Calculated properties

HfZr2N3 (space group I4/mmm); PBEsol; volume: 11.7 Å^3/atom
YSc$_{4}$N$_{5}$ (space group I4/m); PBEsol; volume: 11.8 Å^3/atom
Mg$_{2}$Zn$_{2}$SnSiO$_{8}$ (space group Imm2); PBE; volume: 10.9 Å^3/atom
hexagonal La$_{2}$O$_{3}$ (space group P-3m1); LDA; volume: 15.8 Å^3/atom [measured: La2O3 (Ia-3): volume 18.62 Å³/atom (diffraction)]
Zn$_{2}$GeSiN$_{4}$ (space group P2$_{1}$); PET-OMat-S (machine-learned potential); volume: 11.1 Å^3/atom
B$_{2}$NAs (space group C2/m); PBE; volume: 11.3 Å^3/atom
In$_{2}$AlP$_{3}$ (space group Cc); r²SCAN; volume: 23.8 Å^3/atom
NbMo (space group Cmmm); PET-OMAD-S (machine-learned potential); volume: 16.3 Å^3/atom
PdPt$_{3}$As$_{8}$ (space group R-3); PET-OMAD-S (machine-learned potential); volume: 17.9 Å^3/atom
BiSbBr$_{6}$ (space group C2); PET-MAD-S 1.6+D3(BJ) (machine-learned potential); volume: 34.2 Å^3/atom
GaTe (space group R3m); PET-MAD-S 1.6+D3(BJ) (machine-learned potential); volume: 30.3 Å^3/atom [measured: GaTe (C2/m): volume 29.94 Å³/atom (diffraction)]
BC8 Si; PET-OMat-S (machine-learned potential); volume: 18.4 Å^3/atom [measured: volume 18.26 Å³/atom (diffraction)]